{"compound": "Ag", "space_group": "Fm-3m", "method": "PBE", "calculated density [g/cm³]": 10.05, "mean distance to the closest neighbouring atom [Å]": 2.932, "lattice parameter a [Å]": 4.147, "average bond length from Ag to its 12 closest atoms [Å]": 2.932, "experimental value": "density = 10.49 g/cm³ (cubic), a = 4.08 Å (photographic X-ray diffraction)"}
{"compound": "HfTiO4", "space_group": "Cmmm", "system": "1 + 1 superlattice", "method": "HSEsol", "calculated energy gap [eV]": 3.6, "experimental value": "HfTiO4 (orthorhombic, Pbcn): optical gap = 3.42 eV (film, annealed, indirect allowed transition, XPS Hf:Ti 0.38:0.62, optical absorption)"}
{"compound": "Ruddlesden–Popper Li₂SrNb₂O₇", "space_group": "#139", "method": "AM05", "cell volume per atom [Å3/atom]": 12, "experimental value": "volume = 11.76 Å³/atom (diffraction)"}
{"compound": "antiperovskite Mn₃GaC", "method": "PBEsol", "near-Fermi-level density of states (DOS, window half-width ≈ 0.4 eV) [states/eV per atom]": 0.884, "spin polarization near the Fermi level [%]": -27.17, "largest local spin magnetic moment μ_spin [μB]": 1.336, "experimental value": "ordered moment = 1.54 μB (powder, for Mn, 150 K, neutron diffraction)"}
{"compound": "GaAlNAs", "space_group": "P3m1", "method": "PBEsol", "cell volume per atom [Å3/atom]": 16}
{"compound": "Zr2SO", "space_group": "P-6m2", "method": "PBEsol", "lattice parameter a [Å]": 3.206, "unit-cell edge length c [Å]": 6.541, "calculated density [g/cm³]": 6.575, "mean distance to the closest neighbouring atom [Å]": 2.433, "average bond length from Zr to its 6 closest atoms [Å]": 2.471}
{"compound": "TiNbTa₂Si₈", "space_group": "#21", "system": "1 + 1 superlattice", "method": "revPBE", "near-Fermi-level density of states (DOS, window half-width ≈ 0.4 eV) [states/eV per atom]": 0.323}
{"compound": "Nb₂CN", "space_group": "#166", "method": "r2SCAN", "cell volume per atom [Å3/atom]": 11}